{"formula": "GaAgSc", "sg": "#187", "xc": "DFT-r2SCAN", "ΔE_f [eV atom⁻¹]": -0.5}
{"formula": "stannite CdCu₂GeTe₄", "case": "-1.6% [001] uniaxial strain", "xc": "DFT-PBEsol", "strain energy per atom [meV atom⁻¹]": 0.801, "axial stress under uniaxial loading (tensile positive) [GPa]": -0.563}
{"formula": "CaFr₂H₄", "sg": "#139", "xc": "DFT-r2SCAN", "electron effective mass [mₑ]": 0.54}
{"formula": "NbSnBa₂O₆", "sg": "#225", "xc": "DFT-r2SCAN", "average DOS within approximately ±0.2 eV of the Fermi level [states/eV per atom]": 0.173}
{"formula": "ZnPd₅Ti", "sg": "#123", "xc": "DFT-PBEsol", "ΔE_f [eV atom⁻¹]": -0.5}
{"formula": "sodium peroxide (NaO)", "sg": "#194", "case": "under an applied pressure of 1.5 GPa", "xc": "mBEEF", "volume per atom [Å³/atom]": 12, "experiment": "NaO (P-62m) at ambient pressure: volume = 12.40 Å³/atom (diffraction)"}
{"formula": "Al2B4As3P3", "sg": "Cm", "xc": "MS-PBEl", "remark": "doubtful: it includes the strain energy of another functional's geometry", "ΔE_f [eV atom⁻¹]": -0.2}
{"formula": "NbNi2", "sg": "Fd-3m", "xc": "SG4", "remark": "without LO-TO splitting", "top zone-centre optical mode [1/cm]": 399}
{"formula": "magnesium molybdate (MgMoO₄)", "sg": "#15", "xc": "AM05", "mean clamped-ion dielectric constant": 4.463, "static refractive index n(0) averaged over directions": 2.112, "experiment": "MgMoO4 (C2/m): refractive index = 1.83 (powder, at 589 nm, middle principal value, grain immersion in white light)"}
{"formula": "Zn₂InMg", "sg": "#65", "xc": "DFT (LDA)", "average DOS within approximately ±0.2 eV of the Fermi level [states/eV per atom]": 0.336, "mean Fermi velocity ⟨v_F⟩ [10⁵ m/s]": 12.08}
{"formula": "Ba2Cd2Au4LiZn", "sg": "C222", "xc": "DFT-r2SCAN", "ΔE_f [eV atom⁻¹]": -0.6}
{"formula": "In₃AuBa₂", "sg": "#8", "case": "under an applied pressure of 8 GPa", "xc": "DFT-r2SCAN", "remark": "without LO-TO splitting", "top zone-centre optical mode [1/cm]": 167}